vdW-DF3-opt2 run on AlB2-type TiB2 [P6/mmm] finished: volume per atom = 8.5 A^3/atom; vs measured: volume 8.55 Å³/atom (diffraction)
PBE+D3 run on orthorhombic Ga2SnGeS6 [Fdd2, #43] (remark: D3 may have made this false; it relaxed far from the starting structure) finished: volume per atom = 23.6 A^3/atom; vs measured: volume 23.79 Å³/atom (298 K, diffraction)
r2SCAN0 run on rhombohedral Cr2(SO4)3 [R-3, #148] finished: unit-cell parameter a = 8.124 Å, cell length c = 21.946 Å; vs measured: a = 8.124, c = 21.944 Å (diffraction)
HSE06 run on Cs2PdSe8 [I41/acd] finished: volume per atom = 35.6 A^3/atom
PBEsol run on RbCoF3 [Pm-3m] finished: maximum phonon frequency at Γ with the non-analytical term correction = 446 cm-1
LDA run on wurtz-stannite AgCd2GaS4 finished: formation enthalpy = -0.58 eV atom⁻¹
r2SCAN run on half-Heusler MnNiSb [F-43m, #216] finished: magnetic moment = 1.35 μB/atom; vs measured: saturation moment per atom 1.3 μB (C1b)
r2SCAN with independent particles and HSE06's gap, where absorption reaches 1 per μm run on monoclinic CaV2O6 [C2/m, #12], structure from r2SCAN relaxation finished: theoretical optical gap = 4.54 eV
PBE+U run on monoclinic MnWO4 [P2/c, #13] finished: maximum phonon frequency at Γ with the non-analytical term correction = 858 cm-1
r2SCAN run on CuAl2-type Fe2B finished: formation enthalpy = -0.25 eV atom⁻¹; vs measured: formation enthalpy -71.2 kJ/mol (tetragonal)
BEEF-vdW run on tetragonal WSi2 [I4/mmm, #139] finished: unit-cell parameter a = 3.222 Å, cell length c = 7.858 Å; vs measured: a = 3.212, c = 7.835 Å (MoSi2 type)
r2SCAN-L run on AsSeI [P21/c] finished: formation enthalpy = -0.18 eV atom⁻¹
revPBE run on rocksalt TiC [Fm-3m, #225] finished: G (polycrystalline average) = 174 GPa, aggregate Young's modulus = 422 GPa, ν_iso = 0.210, C11 = 490 GPa, C12 = 119 GPa, C13 = 119 GPa; vs measured: shear modulus 184 GPa, Young's modulus 450 GPa (fcc), Poisson's ratio 0.19, C11 500 GPa (NaCl structure), C12 113 GPa
r2SCAN run on BaMgF4 [Cmc21] finished: volume per atom = 14.5 A^3/atom; vs measured: volume 14.47 Å³/atom (150 K, diffraction)
rev-vdW-DF2 run on CaCu5-type LaNi5 [P6/mmm, #191] finished: G (polycrystalline average) = 60.7 GPa, aggregate Young's modulus = 160 GPa, ν_iso = 0.315, C11 = 213 GPa, C12 = 114 GPa, C13 = 92.7 GPa; vs measured: shear modulus 59.2 GPa (ultrasound), Young's modulus 162.8 GPa (0 K, resonant ultrasound), Poisson's ratio 0.31 (ultrasound), C11 190 GPa (hexagonal), C12 96.9 GPa (hexagonal), C13 84.8 GPa (hexagonal)
rev-vdW-DF2 run on A15 Mo3Si [Pm-3n, #223] finished: compression modulus = 256 GPa